Formula; Symmetry; Case; Method; Remark; Result; expt.
scandium-doped wurtzite GaN (16.7% of cation sites); -; (0001) film, +1% biaxial strain, one Ga40Sc8N48 SQS; DFT (LDA); not checked against measurements; "a lattice parameter 3.240 Å; lattice constant c 5.116 Å"; -
NaCl-type AlN with calcium substituting for 4.17% of the cations and oxygen for 4.17% of the anions; -; cell and ions relaxed to zero stress, single Al46Ca2N46O2 SQS cell; DFT-r2SCAN; not checked against measurements; a lattice parameter 4.078 Å; -
wurtzite Ga0.75Sc0.25N with B on 16.7% of the cation sites; -; stress-free, one quasi-random Ga28Sc12B8N48 cell; r2SCAN+rVV10; not checked against measurements; "a lattice parameter 3.176 Å; lattice constant c 5.037 Å"; -
magnesium- and tantalum-codoped wurtzite AlN, with 8.33% and 4.17% of cation sites occupied, respectively; -; cell and ions relaxed to zero stress, single Al42Mg4Ta2N48 SQS cell; DFT (LDA); not checked against measurements; "a lattice parameter 3.126 Å; lattice constant c 4.966 Å"; -
zinc blende Al0.67Sc0.33N with B on 12.5% of the cation sites; -; stress-free, one quasi-random Al26Sc16B6N48 cell; r2SCAN+rVV10; not checked against measurements; a lattice parameter 4.460 Å; -
wurtzite AlN with Hf on 4.17% of the cation sites and C on 4.17% of the anion sites; -; stress-free, one quasi-random Al46Hf2C2N46 cell; DFT (LDA); not checked against measurements; "a lattice parameter 3.124 Å; lattice constant c 4.926 Å"; -
wurtzite AlN with Mg on 8.33% of the cation sites and Hf on 8.33% of the cation sites; -; stress-free, one quasi-random Al40Mg4Hf4N48 cell; DFT-HSE06; not checked against measurements; "a lattice parameter 3.174 Å; lattice constant c 4.994 Å"; -
lutetium-doped wurtzite Ga0.75Sc0.25N (4.17% of cation sites); -; cell and ions relaxed to zero stress, single Ga34Sc12Lu2N48 SQS cell; DFT-HSE06; not checked against measurements; "a lattice parameter 3.297 Å; lattice constant c 5.210 Å"; -
ZrO2:Ce (Pca2₁, Ce on 6.25% of cation sites); -; (001) film, +3% biaxial strain, one Zr30Ce2O64 SQS; DFT-PBEsol; not checked against measurements; "a lattice parameter 5.432 Å; lattice constant b 5.229 Å; lattice constant c 5.010 Å"; -
calcium and titanium co-doped zinc blende AlN, 25 at.% Ca and 25 at.% Ti on the cation sublattice; -; cell and ions relaxed to zero stress, single Al24Ca12Ti12N48 SQS cell; DFT-PBEsol; not checked against measurements; a lattice parameter 4.630 Å; -
polar orthorhombic (Pca21) Hf0.5Zr0.5O2 with Sr on 6.25% of the cation sites and compensating vacancies on 3.12% of the O sites; -; cell and ions relaxed to zero stress, single Hf15Zr15Sr2O62 SQS cell; DFT-r2SCAN; not checked against measurements; "a lattice parameter 5.290 Å; lattice constant b 5.058 Å; lattice constant c 5.128 Å"; -
planar-constrained layered hexagonal phase of Al0.75Sc0.25N with 4.17% of the cations replaced by Mg and 4.17% of the anions by O; -; cell and ions relaxed to zero stress, single Al34Sc12Mg2N46O2 SQS cell; DFT-r2SCAN; not checked against measurements; "a lattice parameter 3.402 Å; lattice constant c 4.275 Å"; -
tetragonal Ta2Be intermetallic; I4/mcm; -; DFT-PBEsol; -; "unit-cell parameter a 5.9884 Å; lattice parameter c 4.8356 Å"; a = 5.997, c = 4.892 Å (CuAl2 type)
polar orthorhombic (Pca21) HfO2 with Ba on 3.12% of the cation sites and compensating vacancies on 1.56% of the O sites; -; (001) film, -1% biaxial strain, one Hf31BaO63 SQS; DFT-r2SCAN; not checked against measurements; "a lattice parameter 5.216 Å; lattice constant b 4.983 Å; lattice constant c 5.119 Å"; -
Hf-doped rutile TiO2 (1 Hf replacing Ti in 16 formula units); -; stress-free, space group Fmm2, the ideal rutile cell's axes a ≤ b; DFT-PBEsol; not checked against measurements; "unit cell parameter a 4.608 Å; lattice parameter b 4.608 Å; lattice parameter c 2.959 Å; V/Z 31.41 Å^3; maximum angular distortion of the unit cell from 90° 0.1 deg"; -
layered hexagonal (held flat) AlN with La on 16.7% of the cation sites; -; clamped to the wurtzite phase's (0001) plane at +1% biaxial strain, one quasi-random Al40La8N48 cell; DFT (LDA); not checked against measurements; "a lattice parameter 3.257 Å; lattice constant c 4.889 Å"; -
polar orthorhombic (Pca21) Hf0.5Zr0.5O2 with Ca on 3.12% of the cation sites and compensating vacancies on 1.56% of the O sites; -; (111) film at -3% biaxial strain, one quasi-random Zr16Hf15CaO63 cell; DFT-r2SCAN; not checked against measurements; "a lattice parameter 5.199 Å; lattice constant b 5.012 Å; lattice constant c 5.057 Å"; -
zinc blende Ga0.75Sc0.25N with Al on 8.33% of the cation sites; -; stress-free, one quasi-random Ga32Sc12Al4N48 cell; DFT (LDA); -; a lattice parameter 4.534 Å; -
delta-Al3Pd2; -; -; DFT-PBEsol; -; "unit-cell parameter a 4.206 Å; lattice parameter c 5.1489 Å"; a = 4.227, c = 5.167 Å (δ)
HfO2:Ce (Pca2₁, Ce on 6.25% of cation sites); -; (001) film, 0% biaxial strain, one Hf30Ce2O64 SQS; DFT-r2SCAN; not checked against measurements; "a lattice parameter 5.268 Å; lattice constant b 5.058 Å; lattice constant c 5.089 Å"; -
perovskite-structured CaHfO3; -; space group Pnma, zero stress, pseudocubic axes with a ≤ b ≤ c; DFT-PBEsol; -; "unit cell parameter a 3.969 Å; lattice parameter b 3.978 Å; lattice parameter c 3.978 Å; V/Z 62.78 Å^3"; -
L12 ScPd3; Pm-3m; -; DFT-r2SCAN; -; unit-cell parameter a 3.974 Å; a = 3.982 Å (diffraction)
cubic rocksalt (B1) AlN with calcium and vanadium substituting 8.33% and 4.17% of the cations, respectively; -; cell and ions relaxed to zero stress, single Al42Ca4V2N48 SQS cell; r2SCAN+rVV10; not checked against measurements; a lattice parameter 4.123 Å; -
zinc blende GaN with La on 4.17% of the cation sites; -; stress-free, one quasi-random Ga46La2N48 cell; r2SCAN+rVV10; not checked against measurements; a lattice parameter 4.533 Å; -